Computed values

Q: What does B3PW91 give for Ge1 P2 Pb1 [P3m1] (on the lattice of PbSiP2) (remark: doubtful: the step to a band edge, which was taken from another method's bands, may not hold here)?
A: The computed energy gap is 0.48 eV.

Q: What does PBE0 give for Na3V6N11 [P4bm] (-2% uniaxial strain along [100])?
A: The computed energy gap is 2.43 eV.

Q: What does PBEsol give for O3 Se3 W2 [Cmmm]?
A: The computed energy gap is 0.00 eV.

Task: estimate the HSE06@PBE result for As1 Bi1 Li2 O6 [R3].
Answer: computed energy gap 3.16 eV

Task: estimate the HSE06 result for a nanosheet of Ge1 S1 Sb2 Te3 (+0.8% uniaxial strain along a shortest lattice vector).
Answer: computed energy gap 0.42 eV

Q: What does PBE give for BaPbTi2O6 [I4mm]?
A: The computed energy gap is 2.13 eV.

Q: What does r²SCAN give for Al1 N7 Sc6 [R-3m]?
A: The computed energy gap is 0.42 eV.

Q: What does PBEsol give for Hg2ZnS2Se [Imm2] (on the lattice of Cd2ZnS2Se)?
A: The computed energy gap is 0.00 eV.

Task: estimate the vdW-DF-cx result for Sn2 Te8 Ti1 Zr1 [P2/m].
Answer: computed energy gap 0.00 eV

Q: What does HSE06 give for cubic Sr2NiWO6 [Fm-3m]?
A: The computed energy gap is 3.69 eV.
Experiment gives Sr2NiWO6 (I4/m) a band gap of 3.17 eV (powder, diffuse reflectance).

Task: estimate the HSE06@PBE result for SrAl2ZrO6 [R32].
Answer: computed energy gap 5.52 eV

Task: estimate the PBE result for Ge3 Ir1 La1 [I4mm].
Answer: computed energy gap 0.00 eV
As measured, it has a band gap of 0 eV (a metal, no gap).

Task: estimate the r²SCAN+rVV10 result for Al1 As1 B1 Sb1 [R3m].
Answer: computed energy gap 0.00 eV

Task: estimate the PBEsol result for orthorhombic La2Ti2O7 [Cmc21] (+1.2% shear strain between [010] and [100]).
Answer: computed energy gap 2.81 eV
In experiments on unstrained La2Ti2O7 (layered perovskite, P21), the band gap is 4.05 eV (powder, UV-Vis diffuse reflectance).

Task: estimate the r²SCAN result for Hg2 S1 Se1 [P3m1] (+2.4% biaxial strain in the (0001) plane).
Answer: computed energy gap 0.00 eV

Task: estimate the PBEsol result for Ge2 Pd5 Pt1 Si1 [Pm].
Answer: computed energy gap 0.00 eV